{"compound": "In₃TeSeS", "space_group": "No. 8", "system": "-1% biaxial strain in the (100) plane", "method": "PET-MAD-S 1.6+D3(BJ) (machine-learned potential)", "atomic volume [Å^3/atom]": 30.2}
{"compound": "Sn2SbTaO6", "space_group": "Pmm2", "method": "DFT (LDA)", "remark": "doubtful: it includes the strain energy of another functional's geometry", "ΔHf [eV atom⁻¹]": -1.83}
{"compound": "Ni (nickel)", "space_group": "No. 229", "system": "at 5 GPa", "method": "DFT-PBEsol", "density of states within about 0.2 eV of the Fermi energy [states/eV per atom]": 1.786, "average band velocity magnitude at EF [10⁵ m/s]": 2.973}
{"compound": "TlHg₃O₂", "space_group": "No. 51", "method": "MACE-MPA-0 (machine-learned potential)", "remark": "doubtful: it relaxed to a cell whose proportions differ from the given one's by over 8%", "atomic volume [Å^3/atom]": 22.9}
{"compound": "MoVTe₄", "space_group": "No. 187", "system": "-0.75% biaxial strain in the (0001) plane", "method": "rev-vdW-DF2", "calculated E_gap [eV]": 0.00}
{"compound": "beta-elemental tin", "space_group": "No. 141", "observed": "volume = 27.05 Å³/atom (diffraction)", "method": "GFN1-xTB (tight binding)", "atomic volume [Å^3/atom]": 22.2}
{"compound": "TiMoRh₃Co₃", "space_group": "No. 99", "system": "-0.8% biaxial strain in the (001) plane", "method": "DFT (LDA)", "density of states within about 0.2 eV of the Fermi energy [states/eV per atom]": 0.799}
{"compound": "Au₂PdIn", "space_group": "No. 47", "method": "DFT-PBE", "density of states within about 0.2 eV of the Fermi energy [states/eV per atom]": 0.460, "average band velocity magnitude at EF [10⁵ m/s]": 6.478, "Voigt–Reuss–Hill shear modulus [GPa]": 30.55, "E_Hill [GPa]": 85.23, "Poisson's ratio (Hill)": 0.395, "polycrystalline longitudinal elastic wave velocity vl [km s⁻¹]": 3.524}
{"compound": "AgBiO₂", "space_group": "No. 99", "system": "at 6 GPa", "method": "DFT-r2SCAN", "atomic volume [Å^3/atom]": 14.1}
{"compound": "MgMo₄Al", "space_group": "No. 12", "method": "DFT-r2SCAN", "density of states within about 0.2 eV of the Fermi energy [states/eV per atom]": 0.697}
{"compound": "Tl₂Ga₂Se₃Te", "space_group": "No. 156", "method": "DFT (LDA)", "remark": "doubtful: it includes the strain energy of another functional's geometry", "ΔHf [eV atom⁻¹]": -0.26}
{"compound": "Al₂H", "space_group": "No. 166", "method": "DFT-PBE", "calculated E_gap [eV]": 0.00}